Calculated properties

r²SCAN+D4 run on calcium indate (CaIn₂O₄) (No. 11) finished: mean electronic relative permittivity = 3.795, long-wavelength refractive index (mean over directions) = 1.948
DFT-PBEsol run on NbMoSi₂ (No. 44) finished: energy of formation = -0.31 eV/atom
hybrid DFT (HSE06) run on InAlN₂ (No. 166), (0001)-plane biaxial strain: +1.2% finished: calculated band gap = 2.90 eV; vs expt.: Al0.5In0.5N (alloy, wurtzite, P63mc): optical gap = 2.56 eV (film, sputtered on sapphire, degenerate n-type 10^20-10^21 cm-3, Burstein-Moss shifted)
DFT (r2SCAN) run on NaLi2BiBr6 (R-3), +1.5% biaxial strain in the (0001) plane finished: calculated band gap = 3.76 eV
r²SCAN+SOC run on ScMo5 (C2/m), +1.5% biaxial strain in the (001) plane finished: density of states within about 0.2 eV of the Fermi level = 0.663 states/eV per atom, energy relative to the unstrained cell = 8.717 meV/atom, mean in-plane stress, positive in tension = 5.553 GPa
hybrid DFT (HSE06) run on LaPdAuAg (No. 160) finished: density of states within about 0.2 eV of the Fermi level = 0.341 states/eV per atom, mean Fermi velocity = 6.335 10⁵ m/s
DFT (r2SCAN) run on SrYCd₄ (No. 119) finished: lowest optical phonon at the zone centre (negative if imaginary) = 36.30 cm⁻¹
HISS run on MgCdZnSe₂S (No. 1) finished: volume = 24.5 Å³/atom
PBEsol+DMFT run on L12 CrPt3 (Pm-3m) finished: largest lasting moment of a d shell in the paramagnet = 3.529 μB, largest instantaneous moment of a d shell = 3.771 μB
r²SCAN+D3(BJ) run on hexagonal gallium(II) telluride (No. 194), sheared by +1.8% between the [112̄0] and [11̄00] axes finished: energy relative to the unstrained cell = 0.932 meV/atom, shear stress = 0.545 GPa
DFT (LDA) run on CdY₃N (No. 221) finished: volume = 21.1 Å³/atom
DFT (r2SCAN) run on NbZn₂Ga (No. 123), -0.75% [100] uniaxial strain (remark: without LO-TO splitting) finished: top optical phonon = 255 cm-1
PET-OMAD-S (machine-learned potential) run on nickel monoaluminide (NiAl) (No. 198) finished: volume = 12.0 Å³/atom; vs expt.: NiAl (Pm-3m): volume = 11.96 Å³/atom (diffraction)
DFT-PBEsol run on Al₆PAs₅ (No. 21) finished: volume = 22.5 Å³/atom
DFT-PBEsol run on Al₂Si₂O₇ (No. 12) finished: bulk modulus = 200 GPa
DFT (r2SCAN) run on magnesium germanium nitride (MgGeN₂) (No. 166) (remark: without LO-TO splitting) finished: top optical phonon = 700 cm-1